First-principles data

formula  space group  method  calculated bandgap energy [eV]  experiment
CdZnGe2As4  I-4  hybrid DFT (HSE06)  0.68  -
tetragonal KBaBiO4  P4/nmm  DFT (r2SCAN)  1.40  -
CsBeAsO4  Pna21  hybrid DFT (HSE06)  6.16  -
orthorhombic Mg3SiO4F2  Pnma  hybrid DFT (HSE06)  7.25  -
hexagonal InAlO3  P63/mmc  hybrid DFT (HSE06)  4.11  -
tetragonal V4Zn  I4/mmm  DFT (r2SCAN)  0.00  -
Ba2IrO5  Pnma  hybrid DFT (HSE06)  1.99  -
monoclinic HgP  C2/m  hybrid DFT (HSE06)  0.80  -
orthorhombic Ga2AlN3  Cmc21  hybrid DFT (HSE06)  4.02  Ga2AlN3 (alloy, P63mc): band gap 4.09 eV (film, photoluminescence peak)
tetragonal Sr2ZnMoO6  -  DFT (r2SCAN)  2.51  band gap 2.7 eV (powder, diffuse reflectance)
tetragonal Ti3Zn2  I4/mmm  DFT (r2SCAN)  0.00  -
tetragonal BaAg2GeS4  I-42m  HSE06+D3  1.67  band gap 2.02 eV (powder, UV-Vis-NIR diffuse reflectance)
orthorhombic sodium pentafluorotellurate(IV)  Pnma  hybrid DFT (HSE06)  6.88  -
delafossite copper gallium oxide  R-3m  hybrid DFT (HSE06)  2.45  band gap 2.55 eV (powder, optical absorption)
tetragonal HfTe4  P4/mcc  r2SCAN+rVV10  0.00  -
tetragonal In2GeTe4  I-4  HSEsol  1.00  -